Task: estimate the r²SCAN result for Cd₂Hg₂Se₃S (Pm).
Answer: average volume per atom 28 Å³ per atom

Task: estimate the MVS result for NbVPt₆ (P4/mmm).
Answer: electronic DOS in a window of about ±0.2 eV centered on the Fermi energy 0.879 states/eV per atom, spin polarisation of the electronic states near the Fermi level 79.50 % and maximum local spin moment 1.983 Bohr magnetons

Task: estimate the GGA-PBEsol result for PdAgZnAl (F4̄3m) (lattice fixed to that of PdAgZnIn).
Answer: electronic DOS in a window of about ±0.2 eV centered on the Fermi energy 0.297 states/eV per atom, avg. Fermi velocity vF 11.72 10⁵ m/s, Voigt–Reuss–Hill shear modulus 22.61 GPa, Young's modulus (Voigt–Reuss–Hill average) 61.93 GPa, C11 89.14 GPa and C12 73.95 GPa

Q: What does GGA-PBEsol give for MnB2GeO6 (R-3) (no spin)?
A: The average volume per atom is 8 Å³ per atom.

Q: What does PBEsol+DMFT give for ReFe₂Al (F4̄3m) (lattice fixed to that of MnFe₂Al)?
A: The largest lasting magnetic moment of any d shell in the paramagnetic regime is 2.000 Bohr magnetons and the largest instantaneous d-electron local moment is 2.409 Bohr magnetons.

Q: What does PET-OMat-S (machine-learned potential) give for B₄N₂PSb (Cm)?
A: The average volume per atom is 11 Å³ per atom.

Task: estimate the r²SCAN0 result for CaTiIrGa (F4̄3m).
Answer: calculated band gap Eg 2.1 eV

Task: estimate the r²SCAN result for ZrTiGeSi3 (C2) (+1.2% uniaxial strain along [001]).
Answer: average volume per atom 16 Å³ per atom

Q: What does GGA-PBEsol give for CdPb₂ZnO₄ (Imm2) (at a pressure of 5 GPa) (remark: doubtful)?
A: The directionally averaged hole effective mass (harmonic mean) is 0.630 m_e.

Task: estimate the HSE result for Nb₂AlN (P6₃/mmc).
Answer: calculated band gap Eg 0.0 eV

Task: estimate the GGA-PBEsol result for Sr₂FeWO₆ (Fm3̄m) (magnetic moments reversed on every other (111) plane).
Answer: calculated band gap Eg 0.6 eV

Task: estimate the LAK result for Pt₂NiAl₃ (I4̄2d).
Answer: average volume per atom 17 Å³ per atom

Task: estimate the rev-vdW-DF2 result for Mo4SSe6Te (Cm) (remark: doubtful).
Answer: electron band mass 0.61 m_e

Q: What does r²SCAN give for ZrPt₂In (P4/mmm)?
A: The density ρ is 13.58 g/cm3 and the mean NN distance is 2.877 Å.

Task: estimate the BEEF-vdW result for Li₂PdBr₆ (R3̄) (remark: without LO-TO splitting).
Answer: highest optical phonon frequency at Γ 329 1/cm

Q: What does r²SCAN give for LaCoO3 (R-3c) (+1% biaxial strain in the (0001) plane)?
A: The average volume per atom is 11 Å³ per atom.
In the lab, unstrained LaCoO3 (Pm-3m) shows a volume of 11.15 Å³/atom (diffraction).

Task: estimate the SOGGA11-X result for Ge₂ZrSnO₆ (Pm).
Answer: calculated lowest direct bandgap 5.863 eV

Q: What does r²SCAN give for Ta₅Au₃ (P4/mmm)?
A: The heat of formation is -0.1 eV per atom.

Task: estimate the WC result for V₂Sb (I4/mmm).
Answer: electronic DOS in a window of about ±0.2 eV centered on the Fermi energy 1.002 states/eV per atom and avg. Fermi velocity vF 3.072 10⁵ m/s

Q: What does HSE give for Sr₂SnTe₃ (P3̄m1) (lattice fixed to that of Ca₂SnTe₃)?
A: The C33 is 76.23 GPa, the C44 is 46.63 GPa, the Poisson's ratio (Voigt–Reuss–Hill average) is 0.290, the aggregate compressional wave velocity VP is 3.968 km/s, the vt (polycrystal) is 2.158 km/s and the Debye temperature ΘD from the average sound velocity is 224.2 K.

Task: estimate the SG4 result for CuSiP₂ (I4̄2d) (-3.6% [100] uniaxial strain).
Answer: average volume per atom 17 Å³ per atom

Q: What does HSE give for V₂Pd₂GeSi (Pmc2₁) (lattice fixed to that of Ta₂Pd₂GeSi)?
A: The calculated band gap Eg is 0.0 eV.

Q: What does SG4 give for Pb4CdSe2Te3 (R3m)?
A: The electron band mass is 0.55 m_e.

Task: estimate the HSE06+D3 result for 1T-PtS₂ (P3̄m1) ([112̄0]–[0001] shear strain: +4.5%).
Answer: calculated band gap Eg 1.3 eV
Experimentally, unstrained PtS2 (P-3m1) has a band gap of 0.95 eV.